{"compound": "TiCu2BaS3Se", "space_group": "P1, #1", "method": "r2SCAN+D3(BJ)-ATM", "lowest optical-branch frequency at the BZ center (negative for an imaginary mode) [1/cm]": 45.47}
{"compound": "AlAu2Mg2", "space_group": "C2/m, #12", "method": "WC", "density of states N(E) averaged over approximately EF ± 0.4 eV [states/eV per atom]": 0.287}
{"compound": "InCu5", "space_group": "P-62m, #189", "method": "optB88-vdW", "density of states N(E) averaged over approximately EF ± 0.2 eV [states/eV per atom]": 0.320}
{"compound": "GaKGeSeS3", "space_group": "P1, #1", "method": "DFT (LDA)", "remark": "without LO-TO splitting", "maximum zone-center phonon frequency (no LO-TO splitting) [1/cm]": 385}
{"compound": "pyrite-type platinum diarsenide", "method": "DFT (r2SCAN)", "calculated Eg [eV]": 0.35, "expt.": "band gap 0.5 eV"}
{"compound": "Pd6CuAu2Zn3", "space_group": "Cmmm", "method": "MACE-MPA-0 (machine-learned potential)", "enthalpy of formation [eV/atom]": -0.36}
{"compound": "KLiSO4", "space_group": "I-4, #82", "method": "PBEsol+D3", "calculated minimum direct band gap [eV]": 5.509}
{"compound": "ordered ZnHf0.5Ti0.5O3", "space_group": "R3, #146", "method": "SevenNet-l3i5+D3(BJ) (machine-learned potential)", "isotropic shear modulus μ (Hill approximation) [GPa]": 69.98, "VRH-averaged elastic modulus E [GPa]": 186.8, "C11 [GPa]": 306.9, "C12 [GPa]": 160.8, "C13 [GPa]": 133.2, "C33 [GPa]": 247.4}
{"compound": "B2 quicklime", "method": "PBEsol+D3(BJ)", "cell volume per atom [Å^3/atom]": 11.7, "expt.": "CaO (Fm-3m): volume 13.91 Å³/atom (diffraction)"}
{"compound": "ordered Mg0.5Zn0.5O", "space_group": "C2/m, #12", "system": "at a pressure of 5 GPa", "method": "rigid-ion Morse (force field)", "cell volume per atom [Å^3/atom]": 9.0}
{"compound": "GePbN2O", "space_group": "Cm, #8", "method": "HLE17", "remark": "doubtful", "directional harmonic mean hole mass ⟨1/mh*⟩⁻¹ [m_e]": 3.133}
{"compound": "Zn2HgSTe2", "space_group": "I-4m2, #119", "method": "DFT (PBEsol)", "highest phonon frequency at q = 0 for the cell used in the calculation [1/cm]": 250.9}